[optB88-vdW] O3PbSi in Pm-3m, nitrogen atom occupying an oxygen lattice site, 1 in 24: theoretical widest band gap in the vicinity of the Fermi level = 1.185 eV, theoretical electronic gap between occupied and empty levels = 0.000 eV
[HSEsol] Cl4PtRb2 in P4/mmm: theoretical widest band gap in the vicinity of the Fermi level = 3.512 eV, theoretical electronic gap between occupied and empty levels = 3.512 eV
[r²SCAN+SOC] Na3Sn in I4/mmm, (100) surface, 7.2 Å film (remark: doubtful: it includes the strain energy of another functional's geometry): surface energy = 0.36 J/m^2
[PBE] O4TaW in Cmmm: E_f = -2.19 eV per atom
[HSE06] ordered W0.5Mo0.5S2 in P-6m2, iron atom occupying a molybdenum lattice site, under +2% of biaxial strain in the (0001) plane, 1 in 4 (remark: doubtful: the moment doesn't fit the electron count, so bands are partly filled on this k-mesh): theoretical electronic gap between occupied and empty levels = 0.000 eV, net spin magnetic moment per cell = 2.494 μB, maximum atom-resolved spin moment = 3.096 μB
[PBE] AgCa in P4/mmm: cell volume per atom = 25.8 Å^3/atom; vs experiment: AgCa (Cmcm): volume 27.22 Å³/atom (diffraction)
[PBEsol] ordered Sn0.25Ge0.25Si0.5O2 in Immm: mean Sn–neighbor distance (6 nearest neighbors) = 2.010 Å
[PBEsol] rock-salt SbSn (110) in Fm-3m, 12.9 Å film: mean NN distance = 2.941 Å, film thickness measured between the outermost atomic centers = 10.78 Å, minimum distance between any two atoms = 2.913 Å